Q: What does PET-MAD-S 1.6+D3(BJ) (machine-learned potential) give for NaO (Immm) (-2.4% biaxial strain in the (010) plane)?
A: The mean atomic volume is 12.1 A^3/atom.
As measured, unstrained NaO (P-62m) has a volume of 12.40 Å³/atom (diffraction).

Q: What does GGA-PBEsol give for LaPd2Ge2 (I4/mmm, tetragonal)?
A: The mean atomic volume is 19.0 A^3/atom.

Task: estimate the r²SCAN result for ZrNb3Si4 (Pm) (at 2 GPa).
Answer: mean atomic volume 15.7 A^3/atom

Q: What does PET-OMAD-S (machine-learned potential) give for TaSiC2 (P3m1, trigonal) (P3m1 ordered phase, 12% dissimilar pairs)?
A: The mean atomic volume is 12.2 A^3/atom.

Task: estimate the revPBE+D3 result for MgAgP (Pnma).
Answer: mean atomic volume 17.6 A^3/atom

Task: estimate the GGA-PBE result for MgCdF4 (Cmmm, orthorhombic).
Answer: mean atomic volume 13.7 A^3/atom

Q: What does rev-vdW-DF2 give for WVSe2Te2 (P-6m2, hexagonal) (opposite spins on successive (10-10) layers)?
A: The mean atomic volume is 22.3 A^3/atom.

Task: estimate the GGA-PBEsol result for HfZrC2 (R-3m, rhombohedral) (+2.4% equibiaxial strain in (11-20)).
Answer: mean atomic volume 12.9 A^3/atom

Q: What does r²SCAN give for SrZnRuO4 (I4mm, tetragonal)?
A: The mean atomic volume is 12.6 A^3/atom.

Q: What does PET-OMAD-S (machine-learned potential) give for ZrTaCSi (R3m, rhombohedral) (at p = 8 GPa)?
A: The mean atomic volume is 14.0 A^3/atom.

Q: What does PET-OMAD-S (machine-learned potential) give for gold?
A: The mean atomic volume is 16.9 A^3/atom.
Experiment gives it a volume of 16.96 Å³/atom (diffraction).

Q: What does MACE-MPA-0 (machine-learned potential) give for B20 chromium monosilicide?
A: The mean atomic volume is 12.5 A^3/atom.
As measured, CrSi (P213) has a volume of 12.33 Å³/atom (diffraction).